DFT results

At the SCAN level, cubic Pb2NiWO6 in Fm-3m shows an average electron effective mass of 2.21 m0.
According to PBE+D3(BJ), a sheet of orthorhombic Sb2AsClBr2 in Pmn2_1 (layer count 1) (remark: doubtful: the cell's symmetry or starting geometry may have kept it from a lower structure) has a heat of formation of -0.4 eV atom⁻¹.
At the GGA-PBE level, the (100) monoclinic VWSi4 surface in C2/m (film thickness 15.7 Å) shows a calculated band-gap energy of 0.0 eV.
At the GGA-PBEsol level, Al5P3Sb2 in I-4m2 shows a lattice parameter along the a axis of 4.064 Å and a c-axis lattice parameter of 28.68 Å.
According to HSE, rhombohedral ordered InAl0.75Ga0.25O3 in R3 (remark: doubtful: it includes the strain energy of another functional's geometry) has a ΔH_mix relative to InAlO3 (R3c) and InGaO3 (R3c) of 3.718 meV/atom.
At the r²SCAN level, the Nb_Ir defect in pyrite IrS2 (site fraction 1/8) (remark: doubtful) shows a DOS near EF (about ±0.4 eV) of 0.327 states/eV per atom.
At the GGA-PBEsol level, the (010) orthorhombic ordered Ga0.5Al0.5P surface in Pmc2_1 (film thickness 13.3 Å) shows a surface energy γ of 0.9 J/m^2.
According to HSE06@PBE, the (010) monoclinic PbSn2O3 surface in P2_1/m (film thickness 3.9 Å) has a calculated band-gap energy of 2.3 eV.
At the PW91 level, orthorhombic Ti3Sn shows a DOS near EF (about ±0.2 eV) of 0.991 states/eV per atom.
In experiments on TaS2 (P63/mmc), the work function is 5.6 eV. According to PBE+D3(BJ), a sheet of 3R-TaS2 (3-layer) has a workfunction of 6.0 eV.
According to r²SCAN, the (100) orthorhombic ordered In0.6Al0.4As0.4Sb0.6 surface in Imm2 (film thickness 4.4 Å) has an electron affinity χ of 3.8 eV.
At the r²SCAN level, the (11-20) rhombohedral MgGeN2 surface in R3m (film thickness 4.8 Å) shows an electron affinity χ of 4.3 eV.
At the r²SCAN level, a sheet of NbS2Cl2 in C2/m (2 layers) shows a calculated lowest direct band-gap energy E_dir of 1.740 eV.
According to GGA-PBE, the (0001) hcp Ag surface in P6_3/mmc (film thickness 9.6 Å) has a DOS near EF (about ±0.2 eV) of 0.307 states/eV per atom.
According to SCAN, tetragonal ordered Al0.5In0.5 in P4/mmm has an atomic volume of 21 Å3/atom.
At the GGA-PBEsol level, the (100) orthorhombic ordered CrAs0.5Sb0.5 surface in Pmn2_1 (film thickness 5.5 Å) shows a DOS near EF (about ±0.2 eV) of 0.603 states/eV per atom, a spin polarisation near the Fermi level of 47.68 % and a largest local spin magnetic moment μ_spin of 3.178 μ_B.
According to LDA, cubic ScZrCo4 in F-43m has a DOS near EF (about ±0.4 eV) of 1.224 states/eV per atom.
According to GGA-PBEsol, the neutral V_Ti defect in a sheet of TiS3 (32-atom supercell) (remark: doubtful) has a workfunction of 5.4 eV.
According to PBE+D4, the (010) orthorhombic Au2O3 surface in Fdd2 (film thickness 9.6 Å) (remark: doubtful: it includes the strain energy of another functional's geometry) has a surface energy γ of 1.4 J/m^2.
According to PBE+D3(BJ), Cd substituting for In in β-InSe in P63/mmc (under -4.5% of biaxial strain in the (0001) plane, 1 in 16) (remark: doubtful: the moment doesn't fit the electron count, so bands are partly filled on this k-mesh) has a net spin magnetization integrated over the cell of 0.551 μ_B and a largest local spin magnetic moment μ_spin of 0.027 μ_B.
According to GGA-PBEsol, the (11-20) surface of BaCd2CTe in P3m1 (6.6 Å film) has an electron affinity χ of 3.5 eV.
At the r²SCAN level, trigonal In3Al3SbP2As3 in P31m shows a compression modulus of 66 GPa.
At the rev-vdW-DF2 level, the (110) surface of NiO in Fm-3m (7.2 Å film) (remark: doubtful: it includes the strain energy of another functional's geometry) shows a surface energy γ of 1.1 J/m^2.
As measured, bulk MgTe (phase not stated) has a band gap of 3.49 eV. At the MS2 level, the (10-10) hexagonal MgTe surface in P6_422 (film thickness 6.5 Å) shows a calculated band-gap energy of 2.3 eV.